GGA-PBE gives a substitutional As impurity at the P site (As_P) (site 1 of 4) in rhombohedral InGa3P4 in R3m, no. 160 (1 out of 16) a theoretical maximum bandgap in the neighbourhood of the Fermi energy of 0.939 eV and a theoretical electronic gap between occupied and empty levels of 0.939 eV. DFT-LDA gives the (010) facet of orthorhombic Pb2ZrTiO6 (lead zirconate titanate 50/50) in Amm2, no. 38 (8.0 Å thick layer) (remark: doubtful: it includes the strain energy of another functional's geometry) a surface energy per unit area of 0.97 J m-2. HSE03 gives wurtzite cadmium(II) telluride in P6_3mc, no. 186 a theoretical band gap of 1.45 eV. In the lab, CdTe (P63mc) shows a band gap of 1.47 eV (film, UV-Vis absorption). GGA-PBE predicts that monoclinic Ta2O5 (tantalum(V) oxide) in Cm, no. 8 has a theoretical band gap of 3.13 eV. Experiment gives Ta2O5 (orthorhombic) a band gap of 4.1 eV. GGA-PBE gives the rhombohedral PbSnTe2 (11-20) surface in R-3m, no. 166 (6.9 Å thick layer) a surface energy per unit area of 0.40 J m-2. HSE03 gives neutral Se on the Te site (Se_Te) (6-fold site) in a sheet of Sc2SeTe2 (35-atom simulation cell) (remark: doubtful) an ionisation energy of 5.74 eV. DFT-LDA predicts that a neutral Si vacancy in Ge3Si in C2/m (under +1% of biaxial strain in the (11-20) plane, 32-atom cell) has a mean outward NN displacement Δr around the defect of -0.165 Å and a max. displacement of host atoms of 0.450 Å. r²SCAN+D3(BJ) gives an ultrathin sheet of monoclinic BiSbSeTe2 in P2/m, no. 10 (2 layers thick) an energy of cleavage of 0.32 J m-2. r²SCAN gives a substitutional C impurity at the N site (C_N) (site 2 of 6) in trigonal Y3Sc2AlN6 in P3m1, no. 156 (with 5.56% carbon) a unit-cell parameter a of 3.293 Å, a lattice parameter c of 16.08 Å, an avg. dopant–NN distance (6 neighbors) of 2.431 Å and a change in cell volume per atom of 0.640 %. PBE+D3(BJ) gives a substitutional Se impurity at the S site (Se_S) (next to 2 Sn and 1 Zr) in monoclinic ZrSnS4 in P2/m, no. 10 (1 out of 16) a unit-cell parameter a of 5.787 Å, a cell length b of 3.648 Å, a lattice parameter c of 6.423 Å, an avg. dopant–NN distance (3 neighbors) of 2.706 Å and a change in cell volume per atom of 1.063 %. GGA-PBE predicts that rocksalt sodium bromide has a B_0 of 19 GPa. Experiment gives NaBr (Fm-3m) a bulk modulus of 20 GPa (NaCl type). GGA-PBEsol predicts that the tetragonal RhTaO4 (110) surface in I4_1md, no. 109 (7.1 Å thick layer) has an EA of 6.26 eV. HSE predicts that P substituting for S (next to 3 Cd and 1 Hg) in Cd2HgS2Te in P3m1 (1 in 8) (remark: doubtful) has a cell spin magnetic moment of 0.000 Bohr magnetons and a largest atomic spin magnetic moment of 0.000 Bohr magnetons. vdW-DF2 predicts that the B2 CoTi (110) surface (12.7 Å thick layer) has a net spin moment of 0.21 μB/atom. GGA-PBEsol gives the monoclinic NiCu (100) surface in C2/m, no. 12 (16.2 Å thick layer) an electronic DOS in a window of about ±0.2 eV centered on the Fermi energy of 1.123 states/eV per atom and a largest atomic spin magnetic moment of 0.457 Bohr magnetons. r²SCAN predicts that the (10-10) facet of trigonal PtSb2 (platinum diantimonide) in P-3m1, no. 164 (6.9 Å thick layer) has a theoretical band gap of 0.00 eV. In the lab, bulk PtSb2 (pyrite, Pa-3) shows a band gap of 0.11 eV (little temperature dependence up to room temperature). r²SCAN+SOC gives rhombohedral TiTaCN in R3m, no. 160 an electronic DOS in a window of about ±0.4 eV centered on the Fermi energy of 0.318 states/eV per atom. r²SCAN gives the orthorhombic Ta2TiC3 (001) surface in Immm, no. 71 (4.7 Å thick layer) a surface energy per unit area of 4.08 J m-2. LAK gives orthorhombic K2AgTaS4 in Fddd, no. 70 (remark: doubtful: it includes the strain energy of another functional's geometry) a formation energy of -1.27 eV per atom. PET-MAD-S 1.6 (machine-learned potential) predicts that a neutral Se vacancy (site 2 of 3) in NbWSe3Te in P3m1 (24-atom cell, from the pure elements) (remark: doubtful: it includes the strain energy of another functional's geometry) has a formation energy E_f of 2.88 eV. WC predicts that NiAs-type titanium(II) sulfide has an electronic DOS in a window of about ±0.4 eV centered on the Fermi energy of 0.639 states/eV per atom. GGA-PBEsol predicts that the (100) surface of ThPt2Si2 in P4/nmm (6.4 Å film) has a workfunction of 4.23 eV. GGA-PBEsol predicts that a neutral vacant Cr site (Va_Cr) (site 1 of 2) in orthorhombic WCr3O8 in Cmmm, no. 65 (24-atom host supercell, chemical potentials taken from the elemental phases) has a formation energy E_f of 4.89 eV. GGA-PBE predicts that orthorhombic LaNiZnSi in Cmmm, no. 65 (remark: without LO-TO splitting) has a top zone-centre optical mode of 355 cm^-1.